Calculated properties

Q: What does r2SCAN meta-GGA give for Li2TlNO4 (I-42m) (remark: without LO-TO splitting)?
A: The maximum zone-center phonon frequency (no LO-TO splitting) is 885 cm^-1.

In experiments on unstrained BiNbO4 (Pnna), the highest zone-centre phonon is 894 cm⁻¹ (powder, Raman scattering at room temperature).
Q: What does r2SCAN meta-GGA give for BiNbO4 (P2/c) (on the lattice of InNbO4) (remark: without LO-TO splitting)?
A: The maximum zone-center phonon frequency (no LO-TO splitting) is 808 cm^-1.

Task: estimate the GFN1-xTB (tight binding) result for trigonal PbGe12Si3 (#156) (remark: without LO-TO splitting).
Answer: maximum zone-center phonon frequency (no LO-TO splitting) 311 cm^-1

Q: What does GGA-PBEsol give for orthorhombic Y2RuNiZn (#44) (-2% equibiaxial strain in (001)) (remark: without LO-TO splitting)?
A: The maximum zone-center phonon frequency (no LO-TO splitting) is 221 cm^-1.